According to MS0, Co2P (space group Fm-3m) has a volume of 11.0 Å³ per atom. Experiment gives Co2P (Pnma) a volume of 10.92 Å³/atom (diffraction).
At the LDA level, the calcium bismuth tin oxide CaBi₂SnO₆ (space group R3, rhombohedral) shows a volume of 14.4 Å³ per atom.
According to MACE-MPA-0 (machine-learned potential), YRu2GeP (space group I4mm) has a volume of 16.8 Å³ per atom.
At the GGA-PBEsol level, Ti₄MnMoNi₂ intermetallic (space group P4/mmm, tetragonal) shows a volume of 13.6 Å³ per atom.
At the PET-OMat-S+D3(BJ) (machine-learned potential) level, Ba₂Na₄Sn₂SeS₅Te₂ (space group Cm, monoclinic) shows a volume of 27.1 Å³ per atom.
At the GGA-PBEsol level, the nickel indium tin antimonide Ni₄InSn₂Sb (space group Pmm2, orthorhombic) shows a volume of 16.0 Å³ per atom.
According to rev-vdW-DF2, the lead tin selenide PbSnSe₂ (space group Amm2, orthorhombic) has a volume of 27.8 Å³ per atom.
According to rigid-ion Morse (force field), the magnesium zirconium titanium oxide Mg₂ZrTiO₆ (space group R3, rhombohedral) (biaxial ε∥ = +2.4%, (11-20) plane) has a volume of 11.3 Å³ per atom.
According to SevenNet-l3i5 (machine-learned potential), Np (neptunium) (space group P4/nmm, tetragonal) (biaxial ε∥ = +3.6%, (001) plane) has a volume of 18.8 Å³ per atom. Experiment gives unstrained Np (Pnma) a volume of 19.22 Å³/atom (diffraction).
According to MACE-MPA-0 (machine-learned potential), the strontium zirconium oxide Sr₄Zr₃O₁₀ (space group I4/mmm, tetragonal) has a volume of 15.3 Å³ per atom.
According to GGA-PBEsol, Ni₃Cu₃Ga₂ intermetallic (space group Pmmm, orthorhombic) (biaxial ε∥ = -1.5%, (010) plane) has a volume of 11.3 Å³ per atom.
According to r2SCAN+rVV10, MoW₂Se₃Te₃ (space group P3m1, trigonal) has a volume of 23.3 Å³ per atom.
At the TPSS level, the strontium lanthanum scandium oxide SrLaScO₄ (space group I4mm, tetragonal) shows a volume of 14.8 Å³ per atom.
According to MACE-MPA-0 (machine-learned potential), EuAgTeF (space group P4/nmm, tetragonal) (uniaxial strain ∥ [110]: +1.5%) has a volume of 22.8 Å³ per atom.
At the HSE level, the magnesium cadmium mercury telluride Mg₂CdHgTe₄ (space group I-4, tetragonal) shows a volume of 34.5 Å³ per atom.
According to r²SCAN, Cs4RuO4 (space group C2/m) has a volume of 24.7 Å³ per atom.
According to r²SCAN, the platinum tin phosphide Pt₅SnP (space group P4/mmm, tetragonal) has a volume of 15.9 Å³ per atom.
According to MACE-MPA-0 (machine-learned potential), Co₄PdNi intermetallic (space group P-6m2, hexagonal) has a volume of 11.8 Å³ per atom.
At the r²SCAN level, Hg2Mg5S4Se3 (space group R3m) shows a volume of 25.1 Å³ per atom.
At the HSE06+D3 level, ZrMo₂O₈ (zirconium molybdate) (space group P-3m1, trigonal) (uniaxial strain ∥ [1-100]: +1%) shows a volume of 16.4 Å³ per atom. In the lab, unstrained ZrMo2O8 (C2/c) shows a volume of 13.00 Å³/atom (diffraction).
According to GGA-PBEsol, LaAuGa2Al4 (space group P4/mmm) has a volume of 19.1 Å³ per atom.
At the TM level, Pd₃Zn intermetallic (space group Cmmm, orthorhombic) shows a volume of 14.3 Å³ per atom.
At the r²SCAN level, Nb₂Fe₃Sn₂ intermetallic (space group R3m, rhombohedral) shows a volume of 15.5 Å³ per atom.
At the r²SCAN level, Y2IrZn (space group P4/mmm) shows a volume of 21.3 Å³ per atom.